Within SevenNet-0+D3(BJ) (machine-learned potential), β-Si₃N₄ (P6₃/m) is found to have an average volume per atom of 10.5 Å³ per atom. Measurements on Si3N4 (P63/m) find a volume of 10.39 Å³/atom (150 K, diffraction). Within DFT (PBE), monoclinic AlBP₂ (Cm) is found to have a density ρ of 2.606 g/cm³, an average nearest-neighbor distance of 2.087 Å, a unit-cell parameter a of 6.159 Å, a b-axis lattice constant of 10.65 Å, a length of lattice vector c of 5.816 Å and a lattice parameter β (conventional cell) of 90.16 degrees. The (112̄0) face of hexagonal Ta₂CSe (P6̄m2) (t_film = 7.9 Å) was studied in DFT (PBE), where its surface formation energy equals 1.56 J/m^2. Within DFT (PBEsol), the (001) face of MnP-type NiGe (t_film = 5.7 Å) is found to have an electronic density of states near the Fermi level (within about 0.2 eV) of 0.554 states/eV per atom. Within LAK, FeSi-type OsSi (P2₁3) is found to have a calculated energy gap of 0.75 eV. In experiments on it, the band gap is 0.34 eV (cubic FeSi type, 300 K). Within vdW-DF, cubic WO₃ is found to have a calculated largest spacing between adjacent energy levels near the Fermi level of 0.520 eV and a calculated E_gap (HOMO-LUMO) of 0.520 eV. Experimentally, WO3 (phase not stated) has a band gap of 2.7 eV (indirect, approximate). In2SiGeO7 (Imma) was studied in r2SCAN meta-GGA, where its formation energy per atom equals -2.12 eV/atom. Within DFT (PBE), the (110) face of cubic NiMoWTi (F4̄3m) (t_film = 4.4 Å) is found to have a calculated energy gap of 0.00 eV. Within vdW-DF, the (010) face of monoclinic NiCoRu (P2₁/m) (t_film = 3.8 Å) is found to have a vacuum work function of 4.06 eV. Within DFT (PBEsol), the (001) face of arsenopyrite-type RuSbS (t_film = 5.7 Å) is found to have a vacuum work function of 4.63 eV. GaAlAs2 (P3m1) was studied in WC, where its calculated energy gap equals 0.70 eV. AlHf2VO8 (I-4) was studied in DFT (PBE), where its calculated largest spacing between adjacent energy levels near the Fermi level equals 1.703 eV and its calculated E_gap (HOMO-LUMO) equals 1.703 eV.